Computed values

| Crystal | Space group | System | Functional | Result | measured |
|---|---|---|---|---|---|
| Na₂NiO₂ | No. 36 | - | PBEsol | mass density 3.872 g/cc; nearest-neighbor distance averaged over all atoms 2.049 angstrom; cell length a 2.812 angstrom; lattice parameter b 10.01 angstrom; unit-cell parameter c 8.326 angstrom; shortest Ni nearest-neighbor distance 1.871 angstrom | a = 2.82, b = 10.14, c = 8.28 Å (diffraction, on the paper's own axes) |
| BaPbOS | R3m | - | PBE | mass density 6.503 g/cc; nearest-neighbor distance averaged over all atoms 2.769 angstrom; cell length a 4.119 angstrom; mean distance d_avg of the 6 nearest atoms from the Pb site 2.916 angstrom | - |
| L12 Ga₃Sc | - | - | PBE | mass density 6.016 g/cc; nearest-neighbor distance averaged over all atoms 2.916 angstrom; cell length a 4.124 angstrom; mean distance d_avg of the 12 nearest atoms from the Ga site 2.916 angstrom | a = 4.095 Å (diffraction) |
| La2ScTiO6 | P4/mmm | - | LDA | mass density 6.375 g/cc; nearest-neighbor distance averaged over all atoms 2.114 angstrom; cell length a 3.930 angstrom; unit-cell parameter c 7.870 angstrom; mean distance d_avg of the 6 nearest atoms from the Ti site 1.950 angstrom | - |
| Al₄AsP₂Sb | No. 8 | - | PBEsol | mass density 3.311 g/cc; nearest-neighbor distance averaged over all atoms 2.414 angstrom; cell length a 13.32 angstrom; lattice parameter b 4.023 angstrom; unit-cell parameter c 6.968 angstrom; angle β between the conventional lattice vectors a and c 100.1 degrees | - |
| ordered In₀.₅Ga₀.₅S | No. 23 | - | PBE | mass density 4.284 g/cc; nearest-neighbor distance averaged over all atoms 2.565 angstrom; cell length a 6.387 angstrom; lattice parameter b 7.732 angstrom; unit-cell parameter c 7.807 angstrom; mean distance d_avg of the 2 nearest atoms from the S site 2.416 angstrom | - |
| GaSb₂Tl | No. 115 | - | PBEsol | mass density 6.626 g/cc; nearest-neighbor distance averaged over all atoms 2.723 angstrom; cell length a 4.493 angstrom; unit-cell parameter c 6.426 angstrom; mean distance d_avg of the 4 nearest atoms from the Ga site 2.682 angstrom | - |
| Ti4Ir7Co | C2/m | - | PBEsol | mass density 14.65 g/cc; nearest-neighbor distance averaged over all atoms 2.591 angstrom; cell length a 8.584 angstrom; lattice parameter b 5.098 angstrom; unit-cell parameter c 8.816 angstrom; angle β between the conventional lattice vectors a and c 110.4 degrees | - |
| O₅SbTa | No. 107 | - | PBEsol | mass density 4.890 g/cc; nearest-neighbor distance averaged over all atoms 1.902 angstrom; cell length a 5.298 angstrom; unit-cell parameter c 9.260 angstrom; mean distance d_avg of the 5 nearest atoms from the Sb site 1.922 angstrom | - |
| MgO₄Pb₃ | No. 107 | - | rev-vdW-DF2 | mass density 7.565 g/cc; nearest-neighbor distance averaged over all atoms 2.135 angstrom; cell length a 5.693 angstrom; unit-cell parameter c 9.616 angstrom; mean distance d_avg of the 4 nearest atoms from the Pb site 2.343 angstrom | - |
| Zn6PAs3 | R-3m | - | PBEsol | mass density 5.570 g/cc; nearest-neighbor distance averaged over all atoms 2.462 angstrom; cell length a 8.109 angstrom; unit-cell parameter c 10.18 angstrom; mean distance d_avg of the 4 nearest atoms from the Zn site 2.504 angstrom | - |
| zinc blende gallium nitride | - | - | PBE | mass density 5.893 g/cc; nearest-neighbor distance averaged over all atoms 1.971 angstrom; cell length a 4.553 angstrom; mean distance d_avg of the 4 nearest atoms from the N site 1.971 angstrom | density 6.095 g/cm³ (zincblende), a = 4.5 Å (cubic) |
| CoHf₂Pd₃Si₄ | No. 21 | - | PBE | mass density 9.221 g/cc; nearest-neighbor distance averaged over all atoms 2.447 angstrom; cell length a 5.497 angstrom; lattice parameter b 10.11 angstrom; unit-cell parameter c 5.493 angstrom; mean distance d_avg of the 4 nearest atoms from the Pd site 2.416 angstrom | - |
| Ba2ZrNbO6 | Fm-3m | - | PBEsol | mass density 6.515 g/cc; nearest-neighbor distance averaged over all atoms 2.214 angstrom; cell length a 8.270 angstrom; mean distance d_avg of the 6 nearest atoms from the Nb site 2.026 angstrom | - |
| AlGaIn₂S₆ | No. 8 | - | PBEsol | mass density 4.161 g/cc; nearest-neighbor distance averaged over all atoms 2.386 angstrom; cell length a 15.55 angstrom; lattice parameter b 3.739 angstrom; unit-cell parameter c 7.293 angstrom; angle β between the conventional lattice vectors a and c 102.5 degrees | - |
| Ni3Si2 | P-6m2 | - | PBEsol | mass density 6.592 g/cc; nearest-neighbor distance averaged over all atoms 2.278 angstrom; cell length a 3.760 angstrom; unit-cell parameter c 4.779 angstrom; mean distance d_avg of the 11 nearest atoms from the Ni site 2.439 angstrom | Ni3Si2 (orthorhombic, Cmc21): density 6.75 g/cm³ |
| C15 TaV2 | Fd-3m | +1.5% uniaxial strain along [001] | PBE | mass density 10.28 g/cc; nearest-neighbor distance averaged over all atoms 2.657 angstrom; minimum distance from Ta to its nearest neighbors 2.950 angstrom; maximum first-shell Ta–neighbour separation r_max 3.096 angstrom; mean lateral strain ε_lat -0.568 % | - |
| O₆Pb₃S | No. 63 | - | rev-vdW-DF2 | mass density 6.875 g/cc; nearest-neighbor distance averaged over all atoms 1.893 angstrom; cell length a 10.33 angstrom; lattice parameter b 11.80 angstrom; unit-cell parameter c 5.943 angstrom; mean distance d_avg of the 4 nearest atoms from the S site 1.491 angstrom | O6Pb3S (β, monoclinic, P21/m): density 7.63 g/cm³ (calculated from X-ray cell) |
| MnNi₉PdPt | No. 99 | - | PBEsol | mass density 10.78 g/cc; nearest-neighbor distance averaged over all atoms 2.499 angstrom; cell length a 3.566 angstrom; unit-cell parameter c 10.71 angstrom; mean distance d_avg of the 12 nearest atoms from the Pd site 2.537 angstrom | - |
| cubic HfO2 | Fm-3m | - | PBE | mass density 10.57 g/cc | density 10.3 g/cm³ (fluorite, high-temperature phase) |
| MnFe2PtCo8 | Pmm2 | - | PBEsol | mass density 10.54 g/cc; nearest-neighbor distance averaged over all atoms 2.456 angstrom; cell length a 3.530 angstrom; lattice parameter b 3.538 angstrom; unit-cell parameter c 10.52 angstrom; mean distance d_avg of the 12 nearest atoms from the Co site 2.486 angstrom | - |
| NiSi₄Ta | No. 166 | - | PBE | mass density 6.479 g/cc; nearest-neighbor distance averaged over all atoms 2.373 angstrom; cell length a 3.700 angstrom; unit-cell parameter c 22.82 angstrom; mean distance d_avg of the 8 nearest atoms from the Ta site 2.658 angstrom | - |
| Al₄MoNi₂Ru₂ | No. 156 | - | r2SCAN | mass density 6.227 g/cc; nearest-neighbor distance averaged over all atoms 2.406 angstrom; cell length a 3.951 angstrom; unit-cell parameter c 10.32 angstrom; mean distance d_avg of the 8 nearest atoms from the Ni site 2.439 angstrom | - |
| tungsten mononitride | No. 194 | - | PBEsol | mass density 16.48 g/cc; nearest-neighbor distance averaged over all atoms 2.176 angstrom; cell length a 2.829 angstrom; unit-cell parameter c 5.753 angstrom; shortest W nearest-neighbor distance 2.176 angstrom | WN (hexagonal, P-6m2): density 15940 kg/m³ |